Calculations on alpha-SnS (Pnma) ((001)-plane biaxial strain: +0.8%) with DFT-r2SCAN yield a cell volume per atom of 25.7 Å³/atom. Measurements on unstrained SnS (Pnma) find a volume of 24.54 Å³/atom (diffraction).
Calculations on Cs2 F1 Ga1 H4 (P4/mmm) with DFT-PBEsol (remark: without LO-TO splitting) yield a highest-frequency Γ mode without LO–TO splitting of 1491 cm⁻¹.
With MACE-MPA-0 (machine-learned potential), we obtain for La2 O2 Si1 (I4/mmm) a formation energy per atom of -2.42 eV/atom.
With DFT-PBEsol, we obtain for FeCo5Al2 (I4/mmm) a cell volume per atom of 11.1 Å³/atom.
With DFT-r2SCAN, we obtain for C40 CrSi2 (P6222) (-2% uniaxial strain along [11-20]) a cell volume per atom of 11.4 Å³/atom. When unstrained CrSi2 (P6422) is measured, the volume is 12.02 Å³/atom (diffraction).
With r2SCAN+rVV10, we obtain for Br6 Co1 Pt1 (C2/m) (spins antiparallel between neighbouring (110) planes) a largest local magnetic moment (spin contribution) of 2.566 μB and a total energy with respect to the ferromagnetically initialised solution of -3.09 meV per Co atom.
With DFT-HSE06, we obtain for Ag1 Al4 Au3 O8 (Imm2) a computed bandgap of 1.79 eV.
Calculations on Al2 Cl2 S1 Se1 (Pm) (uniaxially strained by -2.4% along [010]) with r2SCAN+D3(BJ) yield a CBM effective mass of 0.47 mₑ.
Calculations on Zr5Si2C3 (R-3m) (on the lattice of Zr5Ga2C3) with DFT-r2SCAN yield a compression modulus of 137 GPa.
With DFT-PBEsol, we obtain for Hf2 O8 Ru1 Ti1 (C2/m) a density of electronic states g(E) within roughly 0.4 eV on either side of the Fermi level of 0.277 states/eV per atom, a spin polarization P close to the Fermi level of -88.05 % and a largest local magnetic moment (spin contribution) of 1.421 μB.
With DFT-PBEsol, we obtain for Co5 Ru4 (I4/mmm) a computed bandgap of 0.00 eV.
Calculations on Se2 Te1 Zn3 (I4̄m2) (uniaxially strained by +2% along [100]) with DFT-HSE06 yield an onset energy of strong light absorption (abs. coeff. 10/μm) of 3.482 eV, a reflectivity R(λ = 589 nm) of 21.25 %, a refractive index at 589 nm of 2.710, an extinction coefficient κ (λ = 589 nm) of 0.022, a refractive index at 193 nm of 2.459 and an extinction coefficient κ (λ = 193 nm) of 2.477.
Calculations on Ag1 Au1 Eu1 (C2/m) with SevenNet-l3i5 (machine-learned potential) yield a lowest zone-center optical phonon frequency (negative if imaginary) of 42.09 cm⁻¹.
Calculations on C1 Si5 Sn2 (I4̄) ((001)-plane biaxial strain: +3.6%) with GFN1-xTB (tight binding) yield a strain energy of 18.96 meV per atom and an average in-plane stress (tensile positive) of 4.027 GPa.
Calculations on Be1 Hg1 Pb1 Se4 (I4̄) with DFT-r2SCAN yield a CBM effective mass of 0.07 mₑ.
Calculations on Zr6PdBi2 (P-62m) with DFT-PBEsol yield a compression modulus of 117 GPa.
With DFT-PBEsol, we obtain for ordered Sn₁.₅Si₁.₅N₄ (Pm) a cell volume per atom of 13.2 Å³/atom.
Calculations on P4 S9 (P2₁/c) (uniaxially strained by -1% along [100]) with rVV10 yield a cell volume per atom of 24.7 Å³/atom. Measurements on unstrained P4 S9 (P21/c) find a volume of 25.03 Å³/atom (diffraction).
Calculations on c-BN (sheared by +3.6% between the [110] and [001] axes) with PET-OMAD-S+D3(BJ) (machine-learned potential) yield a strain energy of 9.754 meV per atom and a τ of 15.47 GPa.
Calculations on 2H-LiTaS₂ (uniaxially strained by -0.5% along [11̄00]) with DFT-r2SCAN yield a cell volume per atom of 15.6 Å³/atom.
With DFT-r2SCAN, we obtain for Co3 Fe1 Ni3 (R3m) a formation energy per atom of 0.01 eV/atom.
With revTPSS, we obtain for ordered Zr₀.₅Ti₀.₅Ir₃ (Fm3̄m) (uniaxially strained by +1.6% along [001]) a density of electronic states g(E) within roughly 0.2 eV on either side of the Fermi level of 0.727 states/eV per atom.
With HSE06+D3(BJ), we obtain for Bi2OS2 (P4/nmm) a cell volume per atom of 20.8 Å³/atom.
With DFT-PBEsol, we obtain for Hf1 O8 Ti2 Zr1 (P422) a formation energy per atom of -3.36 eV/atom.
Calculations on BaSr3O8 (Fmmm) with DFT-HSE06 yield a computed E_g^dir of 4.186 eV.
Calculations on Al5 Co1 Cu2 Ni2 (P4mm) with DFT-r2SCAN yield a density of electronic states g(E) within roughly 0.2 eV on either side of the Fermi level of 0.287 states/eV per atom, a spin polarization P close to the Fermi level of -3.56 % and a largest local magnetic moment (spin contribution) of 0.857 μB.
Calculations on ordered Fe₂Si₁.₅Ge₁.₅ (C222) with DFT-HSE06 yield a computed bandgap of 0.79 eV.
With DFT-HSE06, we obtain for Cd1 O6 Sr2 U1 (Fm3̄m) a cell volume per atom of 15.5 Å³/atom.
Calculations on a two-dimensional crystal of ordered W₀.₅Mo₀.₅O₃ (isotropic in-plane strain of -0.8%) with LDA+SOC yield a harmonic average of the effective mass of holes over crystal directions of 1.185 mₑ.
With DFT-PBEsol, we obtain for H6 Ti1 Zn1 (R3̄m) a cell volume per atom of 6.3 Å³/atom.
With LDA+U, we obtain for CdCl2-type CoCl₂ a computed bandgap of 2.98 eV. Experimentally, CoCl2 (R-3m) has an optical gap of 3.35 eV (single crystal, charge-transfer absorption edge).
Calculations on Co3 Ga2 Ni1 (P3̄m1) with DFT-r2SCAN yield a cell volume per atom of 11.3 Å³/atom.